Task: estimate the PET-MAD-S 1.6 (machine-learned potential) result for W3SiGe5 (space group No. 5) (+3.6% shear strain between [001] and [010]).
Answer: lowest zone-center optical phonon frequency (negative if imaginary) 120.8 cm^-1

Q: What does DFT (PBEsol) give for Ir4As4Te3Se (space group R3)?
A: The mean electronic dielectric constant ε_∞ is 18.98 and the isotropically averaged refractive index n(λ → ∞) is 4.357.

Q: What does GFN1-xTB (tight binding) give for Nb3MoS8 (space group R3m) (+1.5% biaxial strain in the (0001) plane)?
A: The cell volume per atom is 16.6 Å³ per atom.

Task: estimate the GFN1-xTB (tight binding) result for Rh7Ga (space group Fm-3m) (+2.4% uniaxial strain along [001]) (remark: without LO-TO splitting).
Answer: highest-frequency Γ mode without LO–TO splitting 250 cm^-1

Q: What does r2SCAN meta-GGA give for ordered Ga0.25Al0.75N (space group No. 12) (-2% biaxial strain in the (001) plane)?
A: The theoretical minimum vertical band gap is 4.734 eV.
Experiment gives Ga0.25Al0.75N (alloy, P63mc) a band gap of 5.2 eV (film, doped, 295 K, photoluminescence).

Task: estimate the HSE06 hybrid DFT result for ordered AuMg0.5Zn0.5 (space group No. 123) (remark: without LO-TO splitting).
Answer: highest-frequency Γ mode without LO–TO splitting 249 cm^-1

Task: estimate the r2SCAN+D3(BJ) result for 1T-VS2.
Answer: unit-cell edge length a 3.247 angstrom, length of lattice vector c 5.704 angstrom, mass density 3.669 g cm⁻³, average nearest-neighbor distance 2.352 angstrom, shortest V nearest-neighbour distance 2.352 angstrom and longest V–neighbour distance in the first coordination sphere 2.352 angstrom
As measured, it has a = 3.221, c = 5.755 Å (octahedral coordination).

Task: estimate the SG4 result for ScFrTe2 (space group No. 194).
Answer: c13 20.63 GPa, c33 66.70 GPa, c44 21.26 GPa, Poisson's ratio (Voigt–Reuss–Hill average) 0.260, aggregate compressional wave velocity V_P 2.996 km/s and transverse sound velocity v_t of the polycrystalline aggregate 1.707 km/s

Task: estimate the DFT-LDA result for CuAg2In (space group I4/mmm).
Answer: DOS within ~0.2 eV of E_F 0.286 states/eV per atom and mean carrier speed at the Fermi energy 12.20 10⁵ m/s

Task: estimate the SevenNet-l3i5 (machine-learned potential) result for Mo2HfSiC4 (space group No. 156) (remark: doubtful: it relaxed to a cell whose proportions differ from the given one's by over 8%).
Answer: c44 42.14 GPa, Poisson's ratio (Voigt–Reuss–Hill average) 0.384, aggregate compressional wave velocity V_P 5.953 km/s, transverse sound velocity v_t of the polycrystalline aggregate 2.587 km/s and elastic Debye temperature θ_D 369.3 K

Task: estimate the r2SCAN meta-GGA result for RbPtO6Cl (space group P312) (-1% uniaxial strain along [0001]).
Answer: cell volume per atom 14.5 Å³ per atom

Q: What does HSE06 hybrid DFT give for Ta3HfC2N2 (space group No. 156) (remark: doubtful: it includes the strain energy of another functional's geometry)?
A: The formation energy is -0.71 eV per atom.

Task: estimate the MACE-MPA-0 (machine-learned potential) result for AuMg5 (space group No. 123).
Answer: VRH shear modulus G 15.94 GPa, Young's modulus (Voigt–Reuss–Hill average) 42.39 GPa, c11 58.87 GPa, c12 31.93 GPa, c13 38.31 GPa and c33 42.55 GPa

Task: estimate the SevenNet-l3i5 (machine-learned potential) result for BiRb2KF6 (space group No. 146).
Answer: cell volume per atom 22.6 Å³ per atom
As measured, BiRb2KF6 (Fm-3m) has a volume of 20.56 Å³/atom (diffraction).

Task: estimate the MACE-MPA-0 (machine-learned potential) result for Al3Ir2Sc (space group No. 191).
Answer: formation energy -0.78 eV per atom

Q: What does LAK give for ordered Rb0.5K0.5Ba0.5Sr0.5I3 (space group No. 146) (remark: doubtful: it includes the strain energy of another functional's geometry)?
A: The formation energy is -2.00 eV per atom.